According to PET-OMAD-S (machine-learned potential), LiAuTe (Fddd, No. 70) (under uniaxial strain of -3% in the [010] direction) has an atomic volume of 25.3 A^3/atom. At the SevenNet-l3i5 (machine-learned potential) level, VN (P4/nmm, No. 129) (at a pressure of 4 GPa) shows an atomic volume of 8.6 A^3/atom. Experiment gives VN (Fm-3m) at ambient pressure a volume of 8.77 Å³/atom (diffraction). At the PBE level, PtNiSi2 (P2_1, No. 4) shows an atomic volume of 13.9 A^3/atom. At the PBE level, PbGe7 (Pmm2, No. 25) shows an atomic volume of 26.0 A^3/atom. At the PBE level, CaHfO2F2 (R3m, No. 160) (under uniaxial strain of -0.8% in the [11-20] direction) shows an atomic volume of 12.4 A^3/atom. At the LDA level, Sc2Cd3SnO8 (Cm, No. 8) shows an atomic volume of 13.4 A^3/atom. At the PBE level, PbZnTe2 (I4/mcm) shows an atomic volume of 29.4 A^3/atom. According to PET-OMAD-S (machine-learned potential), Ti2N2O (Cmc2_1, No. 36) (under uniaxial strain of +1% in the [100] direction) has an atomic volume of 16.2 A^3/atom.